Crystal; Symmetry; Method; Result; lab value
TaVWMo; F4̄3m; r2SCAN; "CIE L* 79; CIELAB red-green coordinate a* -2; CIE b* 0.00; C* (CIELAB color) 2"; -
Y3RuRh2; Cmmm; r2SCAN; "Y 4d projected DOS at the Fermi level (states/eV per Y atom) 0.27; Ru 4d projected DOS at the Fermi level (states/eV per Ru atom) 0.27; Rh 4d projected DOS at the Fermi level (states/eV per Rh atom) 0.23"; -
RePOCl8; Pnma; r²SCAN+rVV10; average volume per atom 24.6 Å³ per atom; volume 25.68 Å³/atom (diffraction)
SrSbSe₂F; P4/nmm; r²SCAN+rVV10; "per-atom electron population of the occupied Sb(5s) states 1.9; occupied Sb 5s band center relative to the Fermi level -9.04 eV; per-atom electron population of the occupied Sb(5p) states 2.2; occupied Sb 5p band center relative to the Fermi level -3.81 eV; per-atom electron population of the occupied Se(4p) states 4.7; occupied Se 4p band center relative to the Fermi level -2.58 eV"; -
NiAlCrO4; P4122; r²SCAN+U; "B/G ratio 2.14; speed of sound (longitudinal) 8.55 km/s; transverse sound velocity 4.58 km/s; average elastic wave velocity v_m 5.12 km/s; T_D 714 K; amorphous limit of the lattice thermal conductivity 2.2 W m⁻¹ K⁻¹"; -
Ca10V6O25; P-6; r2SCAN; formation energy -3.09 eV/atom; -
KNpH₂F₈; P1̄; r²SCAN+rVV10; formation energy -2.90 eV/atom; -
YCoNiGe₂; I4̄m2; r2SCAN; "EFG V_zz (Ni) -1.75 ×10²¹ V/m²; EFG asymmetry (Ni) 0.00; unsigned quadrupole coupling constant (QCC) of Ni 6.87 MHz; maximum nickel nuclear quadrupole resonance (NQR) frequency 3.44 MHz; EFG V_zz (Ge) 7.77 ×10²¹ V/m²; EFG asymmetry (Ge) 0.08"; -